Compound	Space group	Case	experiment	Theory	Computed direct gap E_g,dir [eV]
CsCuO2	Cmcm, #63	-	-	DFT-HSE06	3.265
Tl2CdF4	I4/mmm, #139	at the lattice parameters of Tl2ZnF4	-	DFT-PBEsol	3.283
zinc-blende SiGe	F-43m, #216	under biaxial strain of +1.5% in the (111) plane, other dimensions fixed	-	DFT-HSE06	2.167
LiLu2NbO6	R3	on the lattice of LiLa2NbO6	-	DFT-HSE06	4.821
BeZn3S4	P-43m	+1.6% uniaxial strain along [001]	-	HSEsol	3.828
ZrSn3S6Se2	C2/m, #12	-	-	GW (G₀W₀@r2SCAN)	1.269
SrCaAuSb	F-43m	on the lattice of SrCaAuBi	-	DFT-HSE06	0.681
Zn2GeSiSb3P	P1, #1	-	-	optB88-vdW	0.314
Zn3Al2S5Se	R3	-1.5% biaxial strain in the (0001) plane	-	RS-DDH	3.901
rhombohedral BiAlO3	R3c, #161	-	-	DFT-HSE06	4.138
Hg2Zn3S4Se	R3m	-	-	mBEEF	0.276
Cs2H2S	I4/mmm, #139	at the lattice parameters of Rb2H2S	-	DFT-r2SCAN	3.326
Ca3Ga2O6	I4/mmm, #139	9 GPa	-	DD-r2SCANH	5.802
AlB2N3	I-4m2, #119	3 GPa	-	DFT-HSE06	5.015
Ba3HfZrTiO9	P3m1	+2% biaxial strain in the (0001) plane	-	LAK	3.244
MgCd2HgS4	I-42m, #121	biaxially strained by -0.5% in the (001) plane	-	B3LYP+SOC	2.453
InAl3P2As2	P-4m2, #115	-	-	DD-RSH-CAM	2.043
tetragonal PbTiO3	P4mm	-	-	DFT (LDA)	2.474
GaAl2N3	Imm2, #44	under uniaxial strain of +0.75% in the [001] direction	GaAl2N3 (alloy, P63mc): band gap 4.87 eV (film, optical transmittance and reflectance)	WC	3.325
Ba2SrZr3O9	P3m1, #156	-	-	DFT-HSE06	5.050
AgInP2Se5S	P1	-	-	RS-DDH	2.017
FrCsTiCl6	F-43m, #216	-	-	DFT-HSE06	3.716
Ga3Al2BAs6	P3m1, #156	-	-	evGW0@r2SCAN	0.786
germanium carbide	P63mc, #186	at the lattice parameters of SiC	-	M05	5.986